DFT results

We ran PBEsol on tetragonal Pt4GaGe in P4/mmm, No. 123 and found that its calculated band gap is 0.00 eV.
We ran HSE06 on orthorhombic Sr2CaMgZn2N4 in Amm2, No. 38 and found that its calculated band gap is 1.21 eV.
When cubic Sr2RuH6 in Fm-3m, No. 225 is calculated with RS-DDH, the calculated band gap is 4.42 eV.
When orthorhombic CsAuMnTe2 in Cmme, No. 67 (in the unit cell of CsAuHgTe2) is calculated with r²SCAN, the calculated band gap is 1.27 eV.
Experiment gives GaP0.6As0.4 (alloy, F-43m) a band gap of 2.1 eV (300 K). When rhombohedral ordered GaP0.6As0.4 in R3m, No. 160 is calculated with HSE06, the calculated band gap is 2.06 eV.
When orthorhombic LuCu4Ga in Cmmm, No. 65 is calculated with TM, the calculated band gap is 0.00 eV.
We ran r2SCAN+SOC on hexagonal Nb3N in P-6m2, No. 187 (in the unit cell of Re3N) and found that its calculated band gap is 0.00 eV.
We ran HISS+SOC on monoclinic Mg2ScPd2 in C2/m, No. 12 (remark: doubtful: it relaxed to a cell whose proportions differ from the given one's by over 8%) and found that its calculated band gap is 0.00 eV.
We ran DD-r2SCANH on beta-Al2TiO5 in Cmcm (-0.75% biaxial strain in the (100) plane) and found that its calculated band gap is 5.90 eV.
When orthorhombic PbSiO4 in C2221, No. 20 is calculated with HSE06, the calculated band gap is 2.86 eV.
When tetragonal ordered Ba0.25Ca0.75Se in P4/mmm, No. 123 (at 8 gigapascals) is calculated with AM05, the calculated band gap is 1.62 eV.
We ran rSCAN on rhombohedral Sr2NiCu in R3m, No. 160 (in the unit cell of Sr2AuCu) and found that its calculated band gap is 0.00 eV.